When SrAl2PtPb (space group Fmm2) is calculated with HISS, the density of states within about 0.4 eV of the Fermi energy is 0.273 states/eV per atom. We ran HSE06+D3(BJ) on AsSeCl (space group P3m1) and found that its calculated min. direct gap is 1.680 eV and its hole effective mass (harmonic mean over directions) is 0.846 m₀. When ω-Ti (+1.2% axial strain in the [1-100] direction) is calculated with HSE06, the calculated E_gap is 0.0 eV. In experiments on unstrained Ti (P63/mmc), the band gap is 0 eV (a metal, no gap). We ran SG4 on SnTi (space group I4/mmm) and found that its density of states within about 0.2 eV of the Fermi energy is 0.949 states/eV per atom and its average electron speed at the Fermi level is 3.178 10⁵ m/s. When Li2Mg2InGaO6 (space group C2) is calculated with PBEsol, the volume per atom is 10 Å3/atom. We ran MS2 on CaScS2 (space group P63/mmc) and found that its density of states within about 0.2 eV of the Fermi energy is 0.416 states/eV per atom. We ran PBEsol on SrGeAs2O8 (space group C2/m) (in the unit cell of SrGeP2O8) and found that its calculated min. direct gap is 3.113 eV. We ran PBEsol on Fe3YLa2Si6 (space group C2/m) (shear strain of +3.38% between the [100] and [010] directions) (remark: without LO-TO splitting) and found that its highest phonon wavenumber at q = 0 (without LO–TO splitting) is 403 cm⁻¹. We ran LDA on ordered In0.5Al0.5N (space group Pmn2_1) and found that its volume per atom is 12 Å3/atom. When GaRh2Ba (space group R-3m) is calculated with PBEsol+DMFT, the maximum dynamically screened moment of a d shell in the paramagnetic state is 0.089 μB, the maximum short-time (τ = 0) d-shell moment is 1.149 μB and the mass enhancement m*/m is 1.165. We ran r2SCAN on W2TaGe6 (space group C222) and found that its electrical resistivity at 300 K is 67 micro-ohm cm. We ran PET-MAD-S 1.6 (machine-learned potential) on RuHf2N3 (space group Immm) (remark: without LO-TO splitting) and found that its highest phonon wavenumber at q = 0 (without LO–TO splitting) is 563 cm⁻¹.